GGA-PBEsol gives orthorhombic La₂NiCuSi₄ (Amm2, #38) (+2.4% equibiaxial strain in (001)) a mean atomic volume of 18.3 A^3/atom.
Experimentally, WP (Pnma) has a volume of 14.39 Å³/atom (diffraction). MS1 gives orthorhombic tungsten monophosphide a mean atomic volume of 14.4 A^3/atom.
PET-MAD-S 1.6 (machine-learned potential) predicts that Au6InSn (Cmmm) has a mean atomic volume of 19.3 A^3/atom.
PET-OMAD-S (machine-learned potential) predicts that monoclinic La₃Pt₃InGaSn (Pm, #6) (-4.5% equibiaxial strain in (100)) has a mean atomic volume of 21.7 A^3/atom.
r²SCAN predicts that orthorhombic W₂B₃ (Imm2, #44) has a mean atomic volume of 9.7 A^3/atom.
rev-vdW-DF2 predicts that Zr2HfS4Se2 (Cm) has a mean atomic volume of 23.2 A^3/atom.
When RbLaS2 (R-3m) is measured, the volume is 30.54 Å³/atom (293 K, diffraction). GGA-PBEsol predicts that hexagonal RbLaS₂ (P6₃/mmc, #194) has a mean atomic volume of 29.7 A^3/atom.
r²SCAN gives tetragonal Mg₂Zr₂AgPdIn₂ (P4̄m2, #115) a mean atomic volume of 19.9 A^3/atom.
GGA-PBEsol gives monoclinic Zr₂Ti₂CrN₅ (Cm, #8) (spin spiral with a rotation angle of 120°) a mean atomic volume of 10.1 A^3/atom.
r²SCAN predicts that AuCu3Sn4 (C2/m) (-2.4% biaxial strain in the (100) plane) has a mean atomic volume of 19.1 A^3/atom.
Measurements on ZnGeAs2 (I-42d) at ambient pressure find a volume of 22.40 Å³/atom (diffraction). HSE predicts that chalcopyrite zinc germanium diarsenide (P = 0.5 GPa) has a mean atomic volume of 22.6 A^3/atom.
LDA predicts that HgP2 (R3m) has a mean atomic volume of 20.8 A^3/atom.
GGA-PBEsol gives monoclinic FeBi₂F₈ (C2/m, #12) (+0.5% equibiaxial strain in (001)) a mean atomic volume of 14.5 A^3/atom.
GGA-PBEsol predicts that CsRbCu2F6 (I422) (at 4 GPa) has a mean atomic volume of 13.6 A^3/atom.
HISS+SOC predicts that orthorhombic Ba₃ZnAlSn₂ (Imm2, #44) has a mean atomic volume of 35.6 A^3/atom.
r²SCAN predicts that monoclinic In₆N₂P₃Sb (Pm, #6) (+1% equibiaxial strain in (010)) has a mean atomic volume of 23.4 A^3/atom.